Simulation summary

Calculations on α-nickel(II) sulfide in P63/mmc, no. 194 with LDA (remark: without LO-TO splitting) yield a highest optical phonon frequency at Γ of 311 cm^-1. Measurements on NiS (R3m) find a highest zone-centre phonon of 370 cm⁻¹ (Raman).

With PET-OMAD-S (machine-learned potential), we obtain for an isolated sheet of C (carbon) (+4.8% uniaxial strain in its plane, at right angles to a shortest lattice vector, other dimensions held) (remark: without LO-TO splitting) a highest optical phonon frequency at Γ of 1471 cm^-1.

Calculations on AlIn2As3 in Imm2, no. 44 with PET-OMat-S (machine-learned potential) (remark: without LO-TO splitting) yield a highest optical phonon frequency at Γ of 327 cm^-1.

With SevenNet-l3i5 (machine-learned potential), we obtain for Hf3ZrO8 in Cm, no. 8 (remark: without LO-TO splitting) a highest optical phonon frequency at Γ of 821 cm^-1.

With LDA, we obtain for Sr2OCl2 in Cmmm, no. 65 (remark: without LO-TO splitting) a highest optical phonon frequency at Γ of 461 cm^-1.

Calculations on Ga3Ge2 in P4/mbm, no. 127 with PET-OMat-S (machine-learned potential) (remark: without LO-TO splitting) yield a highest optical phonon frequency at Γ of 194 cm^-1.

With PBE, we obtain for Sn2GeSi in P3m1, no. 156 (remark: without LO-TO splitting) a highest optical phonon frequency at Γ of 324 cm^-1.

Calculations on Mo3Ta3N4 in P4mm, no. 99 (+1% uniaxial strain along [110], other dimensions held) with SevenNet-0 (machine-learned potential) (remark: without LO-TO splitting) yield a highest optical phonon frequency at Γ of 556 cm^-1.

Calculations on rock-salt CsCl in Fm-3m (on the lattice of CsBr) with PBEsol (remark: without LO-TO splitting) yield a highest optical phonon frequency at Γ of 65 cm^-1. Experimentally, CsCl (Pm-3m) has a highest zone-centre phonon of 101 cm⁻¹ (film, far-infrared transmission).

Calculations on Co4FeDy in P-6m2, no. 187 with PET-OMat-S (machine-learned potential) (remark: without LO-TO splitting) yield a highest optical phonon frequency at Γ of 294 cm^-1.

With PBE, we obtain for an isolated sheet of GeSe (germanium selenide) (remark: without LO-TO splitting) a highest optical phonon frequency at Γ of 229 cm^-1.

With SevenNet-0 (machine-learned potential), we obtain for TiSiC2 in R3m, no. 160 (remark: without LO-TO splitting) a highest optical phonon frequency at Γ of 701 cm^-1.

Calculations on LiPtSi in F-43m, no. 216 with r2SCAN (remark: without LO-TO splitting) yield a highest optical phonon frequency at Γ of 432 cm^-1.

With LDA, we obtain for ZnMgO2 in P3m1, no. 156 (+3% biaxial strain in the (11-20) plane) (remark: without LO-TO splitting) a highest optical phonon frequency at Γ of 557 cm^-1.

With PET-MAD-S 1.6 (machine-learned potential), we obtain for WMoS6 in P4mm, no. 99 (remark: doubtful: it relaxed to a cell whose proportions differ from the given one's by over 8%; without LO-TO splitting) a highest optical phonon frequency at Γ of 531 cm^-1.

Calculations on α-quartz silica in P3121, no. 152 (+1% biaxial strain in the (0001) plane) with PET-OMat-S+D3(BJ) (machine-learned potential) (remark: without LO-TO splitting) yield a highest optical phonon frequency at Γ of 1129 cm^-1. Measurements on unstrained SiO2 (P3221) find a highest zone-centre phonon of 1157 cm⁻¹ (1.5 K, infrared reflectivity fit).

Calculations on ZrAgZnC2 in I-4m2 (at 3 GPa) with MACE-MPA-0 (machine-learned potential) (remark: without LO-TO splitting) yield a highest optical phonon frequency at Γ of 520 cm^-1.

With PET-OMat-S (machine-learned potential), we obtain for MnRuLa2O6 in Fm-3m, no. 225 (remark: without LO-TO splitting) a highest optical phonon frequency at Γ of 659 cm^-1.

Calculations on L10 GaTi in P4/mmm, no. 123 with PBEsol (remark: without LO-TO splitting) yield a highest optical phonon frequency at Γ of 273 cm^-1.

Calculations on ZnPb2S2Se in P3m1, no. 156 with PET-MAD-S 1.6 (machine-learned potential) (remark: without LO-TO splitting) yield a highest optical phonon frequency at Γ of 253 cm^-1.

Calculations on WPbO5 in I4mm, no. 107 with CHGNet 0.3.0 (machine-learned potential) (remark: without LO-TO splitting) yield a highest optical phonon frequency at Γ of 933 cm^-1.

With MACE-MPA-0 (machine-learned potential), we obtain for HfMgCu2S4 in P-3m1, no. 164 (remark: without LO-TO splitting) a highest optical phonon frequency at Γ of 459 cm^-1.

With PBEsol, we obtain for VInCd2O6 in C2/m, no. 12 (remark: without LO-TO splitting) a highest optical phonon frequency at Γ of 730 cm^-1.

With PBEsol, we obtain for h-MgO in P63/mmc (remark: without LO-TO splitting) a highest optical phonon frequency at Γ of 532 cm^-1. As measured, MgO (rocksalt, Fm-3m) has a highest zone-centre phonon of 396.5 cm⁻¹ (single crystal, 295 K, infrared reflectance).

Calculations on GaAlN2 in P3m1, no. 156 (-3% biaxial strain in the (11-20) plane) with r²SCAN+rVV10 (remark: without LO-TO splitting) yield a highest optical phonon frequency at Γ of 763 cm^-1.

Calculations on InGaO3 in R3c with PBE (remark: without LO-TO splitting) yield a highest optical phonon frequency at Γ of 604 cm^-1.

With CHGNet 0.3.0 (machine-learned potential), we obtain for AlCoBi2O6 in P4/mmm, no. 123 (remark: without LO-TO splitting) a highest optical phonon frequency at Γ of 563 cm^-1.

With SevenNet-l3i5+D3(BJ) (machine-learned potential), we obtain for AlB2N3 in P63/mmc, no. 194 (at 1.5 GPa) (remark: without LO-TO splitting) a highest optical phonon frequency at Γ of 1383 cm^-1.

With PBEsol, we obtain for Cd2BaSb2 in P-3m1, no. 164 (on the lattice of BaCd2As2) (remark: without LO-TO splitting) a highest optical phonon frequency at Γ of 181 cm^-1.

With PET-OMat-S (machine-learned potential), we obtain for W2SiN in P4/mmm, no. 123 (remark: without LO-TO splitting) a highest optical phonon frequency at Γ of 500 cm^-1.

With CHGNet 0.3.0 (machine-learned potential), we obtain for A-type Y2O3 in P-3m1 (+2% biaxial strain in the (10-10) plane, other dimensions held) (remark: without LO-TO splitting) a highest optical phonon frequency at Γ of 442 cm^-1. In the lab, unstrained Y2O3 (Ia-3) shows a highest zone-centre phonon of 592 cm⁻¹ (powder, Raman).

Calculations on a sheet of BiSbSe3 with PBEsol (remark: without LO-TO splitting) yield a highest optical phonon frequency at Γ of 201 cm^-1.